First-principles data

compound, space group, system, theory, remark, result, experimental value
BeCdGe2P4, I-4, "Pb substituting for Ge (site 1 of 2), 1 in 10", HSE, -, theoretical max. energy gap near EF 1.501 eV; theoretical gap between the highest occupied and lowest unoccupied levels 1.501 eV, -
Cu3PSe4 (copper selenophosphate), P-43m, "arsenic at the selenium position, 1 in 16", r²SCAN, -, average DOS within approximately ±0.4 eV of the Fermi level 0.377 states/eV per atom, -
Sb2Te3 (antimony telluride), P-3m1, -, r2SCAN+D4, doubtful: it includes the strain energy of another functional's geometry, formation energy -0.1 eV/atom, "Sb2Te3 (R-3m): formation enthalpy -59.05 kJ/mol (powder, 298 K, EMF with glycerol electrolyte)"
PtSrTeO6, P312, "(11-20) facet, 10.5 Å film", TM, -, ionization energy 5.8 eV, -
Ca2Mg5As3N2, I4/mmm, "neutral Mg vacancy (site 2 of 2), 24-atom cell, from the pure elements", GGA-PBEsol, -, formation energy 4.1 eV, -
Nb5Se4, I4/m, -, GGA-PBEsol, -, average DOS within approximately ±0.4 eV of the Fermi level 0.537 states/eV per atom, -
AlInNSb, P3m1, -, PET-OMAD-S (machine-learned potential), -, frequency of the lowest Γ-point optical mode (negative values denote imaginary frequencies) 56.26 cm⁻¹, -
TiMoSe4, Cm, "sheet, 2 layers", rVV10, -, average DOS within approximately ±0.2 eV of the Fermi level 0.631 states/eV per atom, -